Calculations on the (11-20) surface of InGaAlAs3 (space group P3m1) (6.2 Å film) with revPBE yield a computed band gap of 0.58 eV.
In the lab, GeSe (Pnma) shows a band gap of 1.26 eV (nanostructure, 4 layers, diffuse reflectance). Calculations on a sheet of rhombohedral GeSe (space group R3m) (3 layers) with LDA (VWN) yield a computed band gap of 0.00 eV.
With HSE06 hybrid DFT, we obtain for an atomically thin sheet of SnGeBi2Sb2Te8 a computed band gap of 0.90 eV.
With HSE06@PBE, we obtain for SnGeSi2O8 (space group Pm) a computed band gap of 4.20 eV.
Calculations on the (0001) surface of Fe2PtNi9 (space group P-3m1) (6.2 Å film) with DFT (PBE) yield a computed band gap of 0.00 eV.
When bulk CsI (Pm-3m) is measured, the band gap is 6.2 eV. Calculations on the NaCl-type CsI (001) surface (3.8 Å slab) with r2SCAN meta-GGA yield a computed band gap of 4.63 eV.
Calculations on Sc2PdPtSb2 (space group P-4m2) with PW91 yield a computed band gap of 0.28 eV.
With r²SCAN+rVV10, we obtain for Li8SeS3O16 (space group P1) a computed band gap of 5.54 eV.
Experiment gives bulk GeO2 (rutile, P42/mnm) a band gap of 4.6 eV (single crystal, spectroscopic ellipsometry). With HSE06@PBE, we obtain for the (100) surface of rutile GeO2 (space group P42/mnm) (6.6 Å film) a computed band gap of 3.92 eV.
Calculations on Ti4PdPt3Sn3Si (space group R3m) with AM05 yield a computed band gap of 0.74 eV.
When SnS2 (P-3m1) is measured, the band gap is 2.27 eV (monolayer). With HSEsol, we obtain for an atomically thin sheet of 1T-SnS2 (2-layer stack) a computed band gap of 2.25 eV.
With PBE0, we obtain for ordered AlAs0.5P0.5 (space group P-4m2) a computed band gap of 2.61 eV.